vdW-DF3-opt1 run on CsRbCa2As2 (space group P4mm) finished: hole effective mass (harmonic mean over directions) = 0.888 mₑ
WC run on AgHgSI (space group Pmma), biaxially strained by +0.8% in the (001) plane finished: hole effective mass (harmonic mean over directions) = 1.236 mₑ
WC run on beta-CuCNS (space group R3m), ε_[11-20] = -0.8%, uniaxial finished: hole effective mass (harmonic mean over directions) = 0.764 mₑ
MGGAC run on AlB5N5P (space group P-6m2) finished: hole effective mass (harmonic mean over directions) = 0.581 mₑ
r²SCAN run on HgBe7S5Se3 (space group P3m1) finished: hole effective mass (harmonic mean over directions) = 0.745 mₑ, 50th-percentile optical transition energy = 7.236 eV
r²SCAN run on Lu2ScNbO7 (space group Cm) (remark: doubtful) finished: hole effective mass (harmonic mean over directions) = 1.880 mₑ
GGA-PBEsol run on Ag3PS4 (space group Pmn21), -3.6% uniaxial strain along [010] (remark: doubtful) finished: hole effective mass (harmonic mean over directions) = 0.731 mₑ
GGA-PBEsol run on Na2SrSe2 (space group P-3m1), biaxially strained by +2% in the (11-20) plane finished: hole effective mass (harmonic mean over directions) = 0.594 mₑ, elastic strain energy = 3.375 meV per atom, mean in-plane stress σ∥ (positive = tensile) = 1.141 GPa
r²SCAN run on zinc metasilicate ilmenite, ε_[0001] = +3.6%, uniaxial (remark: doubtful) finished: hole effective mass (harmonic mean over directions) = 1.789 mₑ
WC run on Hf3Pt2NiSi3 (space group P3m1) finished: hole effective mass (harmonic mean over directions) = 1.160 mₑ
r²SCAN run on Ba2ScBiO2Te3 (space group Cm) finished: hole effective mass (harmonic mean over directions) = 0.668 mₑ
GGA-PBEsol run on Cs2CaMn2Te4 (space group C2/m), biaxially strained by +2.4% in the (010) plane (remark: doubtful) finished: hole effective mass (harmonic mean over directions) = 0.528 mₑ
GGA-PBEsol run on LaKF4 (space group P4/mmm), constrained to the LaAgF4 lattice (remark: doubtful) finished: hole effective mass (harmonic mean over directions) = 2.435 mₑ
BLYP+D3 run on K3SbO4 (space group P-43n), -4.5% biaxial strain in the (001) plane (remark: doubtful) finished: hole effective mass (harmonic mean over directions) = 4.746 mₑ
r²SCAN+D3(BJ) run on bismuth selenoiodide (space group P2_1/m), +1% (100) biaxial strain, out-of-plane dimension fixed (remark: doubtful) finished: hole effective mass (harmonic mean over directions) = 2.194 mₑ
r²SCAN+D3(BJ) run on C8H20Cu2I2N4S4 (space group P-1), 1 GPa (remark: doubtful: the cell may not be fully relaxed) finished: hole effective mass (harmonic mean over directions) = 4.011 mₑ
rev-vdW-DF2 run on silicon dioxide (space group P2_1/c), biaxially strained by -2.25% in the (100) plane finished: hole effective mass (harmonic mean over directions) = 2.746 mₑ
rVV10 run on nitrogen dioxide (space group P-1) (remark: doubtful) finished: hole effective mass (harmonic mean over directions) = 1.169 mₑ
GFN1-xTB (tight binding) run on tungsten disulphide (space group P-6m2), biaxially strained by -0.75% in the (0001) plane (remark: doubtful: it relaxed to a cell whose proportions differ from the given one's by over 8%) finished: hole effective mass (harmonic mean over directions) = 0.731 mₑ, elastic strain energy = 1.468 meV per atom, mean in-plane stress σ∥ (positive = tensile) = -1.805 GPa [experiment: WS2 (single layer, P63/mmc): hole mass = 0.4 m_e (monolayer, film, 110 K, ARPES)]
r²SCAN+D3(BJ) run on C18H18Br2N2O2 (space group P-1), at 1 GPa finished: hole effective mass (harmonic mean over directions) = 2.696 mₑ
MGGAC run on Cd4GeSiO8 (space group P2/m), biaxially strained by +1.6% in the (010) plane finished: hole effective mass (harmonic mean over directions) = 1.798 mₑ
optPBE-vdW run on ZrSn2S2Se4 (space group Cm) (remark: doubtful: the gap is so narrow that the bands may be inverted) finished: hole effective mass (harmonic mean over directions) = 0.431 mₑ
GGA-PBEsol run on Sr4Li3AgTe4F4 (space group I-42m), ε_[110] = -1%, uniaxial (remark: doubtful) finished: hole effective mass (harmonic mean over directions) = 0.521 mₑ
AM05 run on Os2Al3Ga (space group C2) finished: hole effective mass (harmonic mean over directions) = 0.187 mₑ